First-principles data

Compound  Space group  System  Method  Volume [Å³ per atom]  experiment
cubic BAs  F-43m  -  r2SCAN+D3(BJ)  14  volume = 13.63 Å³/atom (diffraction)
InGa₃Al₂N₆  P3m1, trigonal  -  LDA  11  -
tetragonal ZrO₂  -  under biaxial strain of +1.5% in the (001) plane  MACE-MPA-0 (machine-learned potential)  12  unstrained ZrO2 (P42/nmc): volume = 11.16 Å³/atom (diffraction)
SrCaTiMnO₆  Pmmm, orthorhombic  -  PET-OMat-S (machine-learned potential)  12  -
Fe₂PCl  P4̄m2, tetragonal  -  PBE  15  -
A15 V₃Ga  Pm3̄n, cubic  -  r²SCAN  13  -
NbMoSe₂S₂  P3m1, trigonal  -  GFN1-xTB (tight binding)  18  -
InGaPAs  Pmm2, orthorhombic  -  PBE  25  -